First-principles data

compound & space group & method & calculated band gap [eV] & observed \\
\hline
Cs$_{2}$InAsBr$_{6}$ & Fm$\bar{3}$m, cubic & HSE & 0.00 & - \\
B20-type manganese monogermanide & - & GGA-PBE & 0.00 & band gap = 0 eV (a metal, no gap) \\